First-principles data

VCoRhGa (No. 216) by r2SCAN => atomic volume 12.8 Å³ per atom
Cu2Te2Se (P-1) by r2SCAN => atomic volume 24.4 Å³ per atom
Cs6Mn3Cl14 (No. 143) by r2SCAN+U+rVV10 => atomic volume 35.0 Å³ per atom
CsRbSnCl6 (No. 149) by r2SCAN+rVV10 => atomic volume 37.2 Å³ per atom
NbW2Mo3 (No. 65) by r2SCAN => atomic volume 16.1 Å³ per atom
TiV5Pd2 (No. 115) by r2SCAN => atomic volume 14.2 Å³ per atom
CuMgScTe3 (No. 11) by r2SCAN+rVV10 => atomic volume 25.2 Å³ per atom
Ti3WC4 (No. 166) by r2SCAN => atomic volume 10.2 Å³ per atom
Ba2GaSe4 (No. 14) by r2SCAN+rVV10 => atomic volume 30.4 Å³ per atom
HfAgIn2 (No. 123) by r2SCAN => atomic volume 20.6 Å³ per atom
CuAlBr3Cl (No. 1) by r2SCAN+rVV10 => atomic volume 26.7 Å³ per atom
CaAu6In (Amm2) by r2SCAN => atomic volume 19.3 Å³ per atom
CsRbAu2 (Amm2) by r2SCAN => atomic volume 38.2 Å³ per atom
Nb2RhIrGe2 (No. 6) by r2SCAN => atomic volume 17.7 Å³ per atom
KInP2O7 (P21/c) by r2SCAN => atomic volume 14.3 Å³ per atom [experiment: volume 14.16 Å³/atom (293 K, diffraction)]
RbLi3Ta4O12 (No. 204) by r2SCAN => atomic volume 11.2 Å³ per atom
BaAcO2Br (No. 107) by r2SCAN+rVV10 => atomic volume 24.7 Å³ per atom
Fe3IrP2 (No. 26) by r2SCAN => atomic volume 11.5 Å³ per atom
Hf3Nb2In3 (No. 71) by r2SCAN => atomic volume 20.6 Å³ per atom
LiCe(CN2)2 (No. 11) by r2SCAN => atomic volume 12.5 Å³ per atom
LaGa6Al (No. 123) by r2SCAN => atomic volume 20.0 Å³ per atom
EuRuB4 (Pbam) by r2SCAN => atomic volume 10.4 Å³ per atom
TiNbNi2 (P4/mmm) by r2SCAN => atomic volume 13.7 Å³ per atom
Cs2Nd2PaSe6 (C2/m) by r2SCAN+rVV10 => atomic volume 36.5 Å³ per atom